Computed values

Task: estimate the PET-OMat-S (machine-learned potential) result for trigonal CoAu₃Cu₂Sn₆ [P3̄m1, No. 164].
Answer: bulk modulus B0 79 GPa

Q: What does PBEsol give for monoclinic Al₂ScGaN₄ [Cm, No. 8]?
A: The bulk modulus B0 is 233 GPa.

Q: What does PET-OMat-S (machine-learned potential) give for hexagonal CoAg [P6₃/mmc, No. 194]?
A: The bulk modulus B0 is 127 GPa.

Q: What does SevenNet-l3i5+D3(BJ) (machine-learned potential) give for monoclinic HfZrGeSiO₈ [Pm, No. 6]?
A: The bulk modulus B0 is 227 GPa.

Q: What does MACE-MPA-0 (machine-learned potential) give for orthorhombic Mg₃ZnS₃Te [Amm2, No. 38]?
A: The bulk modulus B0 is 49 GPa.

Task: estimate the PBEsol result for monoclinic MgCdZn₂O₄ [Cm, No. 8].
Answer: bulk modulus B0 124 GPa

Task: estimate the SevenNet-0 (machine-learned potential) result for rhombohedral Co₂CrFe₃O₈ [R3̄m, No. 166] (remark: not the ground state).
Answer: bulk modulus B0 126 GPa

Task: estimate the MEAM (force field) result for tetragonal Fe₂CoNi [P4/mmm, No. 123] (remark: doubtful: the cell is unstable against strain in DFT).
Answer: bulk modulus B0 196 GPa

Task: estimate the MACE-MPA-0+D3(BJ) (machine-learned potential) result for rhombohedral CdInAlO₄ [R3m, No. 160].
Answer: bulk modulus B0 151 GPa

Q: What does PET-MAD-S 1.6 (machine-learned potential) give for HfZrTiN3 [Imm2]?
A: The bulk modulus B0 is 224 GPa.

Task: estimate the SevenNet-l3i5 (machine-learned potential) result for hexagonal ordered Ta₀.₅Nb₀.₅C [P6̄m2, No. 187].
Answer: bulk modulus B0 296 GPa

Q: What does PET-OMat-S (machine-learned potential) give for fcc Ir?
A: The bulk modulus B0 is 334 GPa.
When it is measured, the bulk modulus is 355 GPa.

Task: estimate the PBEsol result for tetragonal CoCu₂ [I4/mmm, No. 139].
Answer: bulk modulus B0 187 GPa

Task: estimate the PET-OMAD-S+D3(BJ) (machine-learned potential) result for monoclinic ScGa₂In₃N₆ [C2/m, No. 12].
Answer: bulk modulus B0 208 GPa

Q: What does PBE give for wurtzite AlN [P6₃mc, No. 186]?
A: The bulk modulus B0 is 193 GPa.
Experimentally, AlN (P63mc) has a bulk modulus of 194 GPa (4-coordinated).

Q: What does Stillinger-Weber (force field) give for orthorhombic Zn₃SeTe₂ [Imm2, No. 44]?
A: The bulk modulus B0 is 69 GPa.